Mo$_2$Zr$_2$CN$_3$ (No. 65) by SCAN => electronic density of states near the Fermi level (within about 0.2 eV) 0.492 states/eV per atom
InBiCl6 (P312) by mBJ => computed minimum direct band gap 4.593 eV
AuTa$_5$ (No. 12) by DFT (PBEsol) (remark: without LO-TO splitting) => maximum zone-center phonon frequency (no LO-TO splitting) 181 cm^-1
cubic perovskite NbBaO$_3$ (No. 221), at 15 GPa by DFT (PBEsol) => mean atomic volume 12.7 Å^3/atom [observed: NbBaO3 (Pm-3m) at ambient pressure: volume = 13.18 Å³/atom (diffraction)]